DFT results

With HSEsol+SOC, we obtain for LaY4Cu in P4/mmm, No. 123 a volume of 29.3 Å³ per atom.

With GW (G₀W₀@r2SCAN), we obtain for InGaAl2O6 in R3m a theoretical smallest direct gap of 4.600 eV.

Calculations on NbAgCo4 in F-43m, No. 216 with DFT-r2SCAN (remark: doubtful) yield a volume of 12.9 Å³ per atom.

Calculations on Cu2SiS3 in Cmc21, No. 36 (+2% uniaxial strain along [100]) with B3LYP yield a theoretical smallest direct gap of 2.924 eV, an energy relative to the unstrained cell of 2.099 meV/atom and a uniaxial stress, positive in tension of 1.772 GPa. As measured, unstrained Cu2SiS3 (Cc) has a band gap of 2.56 eV (powder).

Calculations on HfZrO4 in Pc, No. 7 with DFT-PBEsol yield a highest zone-centre vibration of the computed cell of 719.4 cm⁻¹ and an energy of mixing from HfO2 and ZrO2 in the Pca21 structure of 0.108 meV/atom.

With DFT-r2SCAN, we obtain for Ti4AsSbBi2 in P2/m, No. 10 a volume of 21.5 Å³ per atom.

Calculations on CsP3 in I4/mcm with DFT (LDA) yield a theoretical smallest direct gap of 0.898 eV.

With PBEsol+D3(BJ), we obtain for zincblende CdSe (+1.2% biaxial strain in the (110) plane) a volume of 27.5 Å³ per atom. Measurements on unstrained CdSe (P63mc) find a volume of 28.05 Å³/atom (diffraction).

Calculations on Ti2Ni3 in C2/m, No. 12 with AM05+SOC yield a density of states within about 0.2 eV of the Fermi level of 0.963 states/eV per atom.

With r2SCAN+rVV10, we obtain for CaCoOS in Cmc21, No. 36 a volume of 16.4 Å³ per atom.

Calculations on Sb2PS2 in C2/m, No. 12 with MS0 yield an electron effective mass of 0.20 electron masses.

Calculations on Mg2HfTaN4 in P2/m, No. 10 with DFT-PBEsol yield a bulk modulus of 211 GPa.